Simulation summary

Compound	Space group	Case	observed	Functional	Remark	Computed minimum direct energy gap [eV]
ZnMgO₂	No. 123	uniaxial strain ε = -1.5% along [100]	ZnMgO2 (alloy, P63mc): band gap = 4.5 eV (film)	GW (G₀W₀@PBE)	-	4.614
GaIn₂ScO₆	No. 146	-	-	PBEsol	-	2.550
PtSn₂S₄Se₂	No. 164	-	-	GW (G₀W₀@PBE)	-	1.711
Na₃ClI₂	No. 164	biaxially strained by +1.5% in the (0001) plane	-	r2SCAN	-	4.063
Ga₃PAs₂	No. 8	uniaxial strain ε = +2% along [010]	-	PBE+D3	-	0.477
Ga4Al3As6P	I-4m2	-	-	PBE+D3	-	0.920
In2AlGaAs4	P3m1	-	-	PBE	doubtful: the gap is so narrow that the bands may be crossed or inverted	0.021
Cd4Se3Te	P3m1	-	-	PBE	doubtful: the gap is so narrow that the bands may be crossed or inverted	0.070
GeSiO₄	No. 44	under an applied pressure of 5 GPa	-	HSE06@PBE	-	6.271
Al₂In₃P₂Sb₃	No. 44	-	-	r2SCAN0	-	1.673
Ga₄PAs₃	No. 156	under an applied pressure of 3 GPa	Ga4PAs3 (alloy, F-43m): band gap = 1.72 eV (film, photoluminescence)	PBE	-	0.683
AlBN2	P-4m2	+1.2% shear strain between [100] and [001]	-	r2SCAN	-	3.623
β-HgCu₂I₄	No. 121	-	HgCu2I4 (I-42m): band gap = 1.96 eV (film, optical measurement)	LDA	-	0.589
MoW₃Se₈	No. 44	biaxially strained by +2% in the (010) plane	-	optB88-vdW	-	1.242
corundum-type Ga₂O₃	-	-	smallest direct gap = 5.32 eV (corundum)	HSE06@PBE	-	4.615
GeSiC2	P3m1	-	-	GW (G₀W₀@PBEsol)	-	3.984
HfAl₂BaO₆	No. 123	under an applied pressure of 5 GPa	-	revPBE	-	2.608
YLaO₃	No. 156	under an applied pressure of 10 GPa	-	PBE0@PBE	-	6.934
cubic Na₃SbS₄	-	-	-	GW (G₀W₀@PBE)	-	3.407
YTaO4	P-4m2	at 3 GPa	YTaO4 (C2/c) at ambient pressure: optical gap = 5.0 eV (single crystal, absorption edge from Tauc plots of polarized transmittance)	GW (G₀W₀@PBE)	-	4.059
NbTaK₂O₆	No. 123	-	-	HSE06@PBE	-	3.866
InAl₃N₄	No. 215	-	-	GW (G₀W₀@PBE)	-	3.679
SnMgO₂	No. 99	-	-	LDA	-	1.960
Mo₂SeTe₃	No. 156	biaxially strained by -2.25% in the (0001) plane	-	HSE06@PBE	-	1.389
Ti₂CaBaO₆	No. 121	-	-	PBEsol	-	1.955
LiBiSeTe	Pmn21	+2% uniaxial strain along [001]	-	PBE0@PBE	-	2.114
Cd2ZnTe3	Cm	-1% uniaxial strain along [001]	-	HSE06@PBE	-	1.305
LiNaCl₂	No. 123	biaxially strained by -3% in the (001) plane	-	B3LYP	-	7.343
o-HfO₂	No. 29	biaxially strained by +1.6% in the (010) plane	unstrained HfO2 (monoclinic, P21/c): smallest direct gap = 5.61 eV (powder, 300 K, diffuse reflectance)	HSE06@PBE	-	6.458
AlInCu₂O₄	No. 164	-	-	PBE	-	1.213
wurtzite GaP	-	biaxially strained by +0.8% in the (101̄0) plane	GaP (P63mc): band gap = 2.19 eV (nanostructure, film, 10 K, photoluminescence excitation)	GW (G₀W₀@PBE)	-	1.993
Ga₄SeS₃	No. 156	biaxially strained by -1.6% in the (0001) plane	-	PBE+D3(BJ)	-	1.778